Computed values

Task: estimate the rev-vdW-DF2 result for a neutral Cr vacancy in CrOBr (space group Pmmn) (24-atom cell).
Answer: average outward relaxation of the first-neighbor shell around the defect 0.207 Å and maximum host-atom displacement 0.273 Å

Q: What does MACE-MPA-0 (machine-learned potential) give for a neutral interstitial B atom in tungsten molybdenum silicide (WMoSi4) (space group Pmmn) (24-atom cell, chemical potentials of the pure elements)?
A: The defect formation enthalpy ΔHf is 2.30 eV.

Q: What does GGA-PBEsol give for the (111) L12 Zr3Al surface (t_film = 5.1 Å)?
A: The workfunction is 4.05 eV.

Q: What does r2SCAN meta-GGA give for a (100)-oriented surface of tantalum niobium nitride (TaNbN2) (space group Imm2) (t_film = 8.9 Å)?
A: The electronic DOS in a window of about ±0.2 eV centered on the Fermi energy is 0.458 states/eV per atom.

Task: estimate the DFT-LDA result for the (10-10) NiAs-type SnCu surface (space group P63/mmc) (t_film = 3.6 Å) (remark: doubtful).
Answer: electronic DOS in a window of about ±0.2 eV centered on the Fermi energy 0.498 states/eV per atom

Task: estimate the GGA-PBEsol result for HfZrN2 (space group P-6m2) (remark: doubtful).
Answer: average Fermi velocity 4.800 10⁵ m/s

Task: estimate the r2SCAN+rVV10 result for a sheet of BiSbSTe2 (space group R3m) (1-layer-thick film) (remark: doubtful).
Answer: electron affinity (EA) 4.31 eV

Q: What does GGA-PBE give for In2Ga2Sb3P (space group R3m)?
A: The electronic DOS in a window of about ±0.4 eV centered on the Fermi energy is 0.120 states/eV per atom.

Task: estimate the GGA-PBE result for a neutral missing Sb atom (next to 4 Ga) in indium gallium aluminum antimonide (InGa3AlSb5) (space group Cm) (cell size N_atoms = 30).
Answer: average outward relaxation of the first-neighbor shell around the defect -0.020 Å and maximum host-atom displacement 0.917 Å

Q: What does GGA-PBEsol give for the (001) rocksalt ZrC surface (space group Fm-3m) (t_film = 14.0 Å)?
A: The mean NN distance is 2.288 Å, the slab thickness between the outermost nuclei is 11.66 Å and the minimum interatomic distance is 2.228 Å.

Task: estimate the GGA-PBEsol result for neutral antisite Sc on the Y sublattice in yttrium scandium aluminum nitride (Y2Sc2AlN5) (space group R-3m) (cell size N_atoms = 30).
Answer: average outward relaxation of the first-neighbor shell around the defect -0.082 Å and maximum host-atom displacement 0.104 Å

Task: estimate the GGA-PBEsol result for tantalum tungsten oxide (TaWO4) (space group I41md).
Answer: cell volume per atom 11.4 Å³/atom

Q: What does AM05 give for a (001) film of zinc phosphide (ZnP2) (approx. thickness 14 Å, As instead of the outermost P)?
A: The electron affinity (EA) is 3.04 eV.

Task: estimate the GGA-PBE result for the (11-20) intermetallic MnFe2Co surface (space group P3m1) (t_film = 7.3 Å) (remark: doubtful: it includes the strain energy of another functional's geometry).
Answer: surface formation energy 3.94 J m⁻²

Task: estimate the MACE-MPA-0 (machine-learned potential) result for the (110) surface of Fe3NiB2 (space group Fmm2) (3.5 Å film).
Answer: surface formation energy 2.50 J m⁻²

Q: What does PET-OMat-S (machine-learned potential) give for a (11-20)-oriented surface of mercury zinc sulfide (Hg2Zn3S5) (space group R3m) (t_film = 7.8 Å)?
A: The surface formation energy is 0.20 J m⁻².

Task: estimate the SevenNet-l3i5+D3(BJ) (machine-learned potential) result for a neutral Al interstitial in GaAl4As3Sb2 (space group Cm) (30-atom cell, chemical potentials of the pure elements).
Answer: defect formation enthalpy ΔHf 1.76 eV

Task: estimate the vdW-DF2 result for the (010) surface of InGaN2 (space group Cm) (5.0 Å film).
Answer: calculated minimum vertical band gap 0.557 eV
When In0.5Ga0.5N (alloy, wurtzite, P63mc) is measured, the band gap is 1.75 eV (film, 295 K, optical absorption).

Task: estimate the DFT-LDA result for a sheet of GeBiSbSe4 (space group R3m) (1 layer) (remark: doubtful).
Answer: electron affinity (EA) 5.62 eV

Task: estimate the GGA-PBE result for the (001) surface of ZrTi4N5 (space group I4/m) (4.3 Å film).
Answer: surface formation energy 1.26 J m⁻²

Task: estimate the r2SCAN meta-GGA result for a N substitutional on O (6-fold site) in sodium magnesium oxide (Na6MgO4) (space group P63mc) (site fraction 1/16).
Answer: total spin magnetic moment of the cell 1 μB and maximum local spin moment 0.658 μB

Q: What does SevenNet-0 (machine-learned potential) give for titanium vanadium silicide (TiVSi4) (space group F222) (remark: without LO-TO splitting)?
A: The maximum zone-center phonon frequency (no LO-TO splitting) is 349 1/cm.

Task: estimate the GGA-PBEsol result for a Ta substitutional on Nb in rhombohedral KNbO3 (space group R3m) (site fraction 1/9).
Answer: lattice parameter along the a axis 5.655 Å, c 6.943 Å, mean distance between the dopant and its 6 nearest neighbours 2.002 Å and ΔV/V (per-atom volumes) -0.188 %

Q: What does GGA-PBEsol give for the (100) GeSiO4 surface (space group P-421m) (t_film = 8.6 Å)?
A: The electron affinity (EA) is 5.45 eV.

Task: estimate the DFT-LDA result for a neutral N interstitial in titanium nitride (TiN) (space group I4/mmm) (biaxially strained by -4.5% in the (001) plane, supercell of 32 atoms, nitrogen-rich).
Answer: defect formation enthalpy ΔHf 5.04 eV

Q: What does r2SCAN+rVV10 give for the (100) Ni2PI surface (space group Pmn21) (t_film = 7.0 Å)?
A: The electronic DOS in a window of about ±0.2 eV centered on the Fermi energy is 0.631 states/eV per atom.

Q: What does DFT-LDA give for gallium aluminum nitride (GaAl7N8) (space group Cm)?
A: The lattice parameter along the a axis is 20.64 Å, the lattice parameter b is 3.102 Å and the c is 5.371 Å.

Q: What does GFN1-xTB (tight binding) give for a neutral missing Si atom (site 1 of 4) in SnGeSi14 (space group P-4m2) (cell size N_atoms = 64)?
A: The calculated occupied-unoccupied gap is 0.000 eV.

Task: estimate the HSE06 hybrid DFT result for a sheet of Pt4TeS3Se4 (remark: doubtful: it includes the strain energy of another functional's geometry).
Answer: alloy formation energy referenced to the corresponding PtSSe and PtTeSe sheets -4.823 meV atom⁻¹

Task: estimate the PBEsol+D3(BJ) result for Mg2ZnO3 (space group P-3m1).
Answer: calculated largest energy gap near the Fermi level 2.806 eV and calculated occupied-unoccupied gap 2.806 eV

Q: What does SevenNet-0+D3(BJ) (machine-learned potential) give for sodium lithium cadmium chloride (Na4Li2CdCl8) (space group I4/mmm)?
A: The cell volume per atom is 21.5 Å³/atom.

Task: estimate the SevenNet-l3i5 (machine-learned potential) result for a (010)-oriented surface of titanium molybdenum phosphide (TiMoP2) (space group Imm2) (t_film = 9.8 Å).
Answer: surface formation energy 2.05 J m⁻²